When rhombohedral La2YGa6 intermetallic (R-3m, No. 166) is calculated with SevenNet-0 (machine-learned potential), the ΔE_f is -0.69 eV atom⁻¹.
We ran PET-OMat-S (machine-learned potential) on orthorhombic barium cadmium phosphide Ba2CdP2 (Ibam, No. 72) and found that its ΔE_f is -0.82 eV atom⁻¹.
When trigonal ordered Sn0.5Si0.125Ge0.375 (P3m1, No. 156) is calculated with DFT (PBEsol), the ΔE_f is 0.05 eV atom⁻¹.
We ran r2SCAN+SOC on tetragonal strontium iridium nitride Sr2IrN2 (I4/mmm, No. 139) and found that its ΔE_f is -0.72 eV atom⁻¹.
When fergusonite LuNbO4 (C2/c) is calculated with HSE06 hybrid DFT, the ΔE_f is -3.26 eV atom⁻¹.
We ran SOGGA on Rb2K2Cd2SnSi (Amm2) and found that its ΔE_f is -0.06 eV atom⁻¹.
When hexagonal iridium rhodium zinc silicide IrRhZn4Si2 (P-6m2, No. 187) is calculated with DFT-LDA (remark: doubtful: it includes the strain energy of another functional's geometry), the ΔE_f is -0.39 eV atom⁻¹.
When tetragonal YAu2 intermetallic (I4/mmm, No. 139) is calculated with r2SCAN meta-GGA, the ΔE_f is -0.93 eV atom⁻¹. In experiments on it, the formation enthalpy is -253.8 kJ/mol (high-temperature direct synthesis calorimetry).
We ran HSE06 hybrid DFT on monoclinic ordered AlP0.8As0.2 (Cm, No. 8) and found that its ΔE_f is -0.71 eV atom⁻¹.
We ran DFT (PBEsol) on orthorhombic uranium tungsten boride UWB4 (Cmmm, No. 65) and found that its ΔE_f is -0.51 eV atom⁻¹.
We ran vdW-DF2 on a sheet of rhombohedral lithium hafnium chloride Li2HfCl6 (R-3, No. 148) (1 layer thick) (remark: doubtful: it includes the strain energy of another functional's geometry) and found that its ΔE_f is -2.09 eV atom⁻¹.
When orthorhombic SrMgPtGa2 intermetallic (Imm2, No. 44) is calculated with MACE-MPA-0 (machine-learned potential), the ΔE_f is -0.65 eV atom⁻¹.
We ran DFT (PBEsol) on tetragonal ordered Ag6Si0.5Ge0.5SO8 (I-4m2, No. 119) and found that its ΔE_f is -0.87 eV atom⁻¹.
We ran DFT-LDA on orthorhombic barium manganese silicide Ba2MnSi3 (Fmmm, No. 69) (remark: doubtful: it includes the strain energy of another functional's geometry) and found that its ΔE_f is -0.19 eV atom⁻¹.
When tetragonal CuNiAl4Ru4 intermetallic (P4/m, No. 83) is calculated with PET-OMat-S (machine-learned potential), the ΔE_f is -0.44 eV atom⁻¹.
We ran vdW-DF-C09 on a sheet of ordered InSe0.5S0.5 and found that its ΔE_f is -0.50 eV atom⁻¹.
We ran MACE-MPA-0 (machine-learned potential) on orthorhombic TaRuCu2Pt2 intermetallic (Imm2, No. 44) and found that its ΔE_f is -0.12 eV atom⁻¹.
When tetragonal Ta3Ir3RuAl intermetallic (I4/mmm, No. 139) is calculated with optB86b-vdW (remark: doubtful: it includes the strain energy of another functional's geometry), the ΔE_f is -0.63 eV atom⁻¹.
When HfTiSnS6 (Cm) is calculated with rev-vdW-DF2, the ΔE_f is -1.19 eV atom⁻¹.
We ran r2SCAN meta-GGA on tetragonal Fe2AgAl3 intermetallic (P4/mmm, No. 123) (remark: doubtful: it includes the strain energy of another functional's geometry) and found that its ΔE_f is -0.13 eV atom⁻¹.
When monoclinic IrCoSb2P2 (Pc, No. 7) is calculated with r2SCAN meta-GGA, the ΔE_f is -0.47 eV atom⁻¹.
When monoclinic Sc2IrNiPt2 intermetallic (C2/m, No. 12) is calculated with DFT (PBEsol), the ΔE_f is -0.85 eV atom⁻¹.
When orthorhombic ytterbium platinum germanide YbPtGe (Pnma, No. 62) is calculated with TM (remark: doubtful: it includes the strain energy of another functional's geometry), the ΔE_f is -1.07 eV atom⁻¹.
We ran HSE06 hybrid DFT on monoclinic Al4GaBP6 (Cm, No. 8) and found that its ΔE_f is -0.52 eV atom⁻¹.
We ran DFT-LDA on cubic Ta3SiGe4 (P-43m, No. 215) (remark: doubtful: it includes the strain energy of another functional's geometry) and found that its ΔE_f is 0.93 eV atom⁻¹.
We ran optB88-vdW on trigonal AuCu5Sn6 intermetallic (P-3m1, No. 164) and found that its ΔE_f is 0.04 eV atom⁻¹.
We ran DFT-LDA on Ru2CoCuAl2 (P4/mmm) (remark: doubtful: it includes the strain energy of another functional's geometry) and found that its ΔE_f is -0.24 eV atom⁻¹.
When Ni2SnSb (Pbcm) is calculated with r2SCAN+rVV10 (remark: doubtful: it includes the strain energy of another functional's geometry), the ΔE_f is -0.27 eV atom⁻¹.
When trigonal In2Sn7 intermetallic (P-31m, No. 162) is calculated with DFT (PBEsol), the ΔE_f is -0.01 eV atom⁻¹.
We ran r2SCAN+rVV10 on orthorhombic magnesium tin oxide MgSnO2 (Pmm2, No. 25) and found that its ΔE_f is -1.96 eV atom⁻¹.
When Ga6AlInAs7Sb (Cm) is calculated with PET-OMAD-S (machine-learned potential), the ΔE_f is -0.27 eV atom⁻¹.
When trigonal cesium potassium iodide Cs2KI3 (P-3m1, No. 164) is calculated with DFT-LDA, the ΔE_f is -1.98 eV atom⁻¹.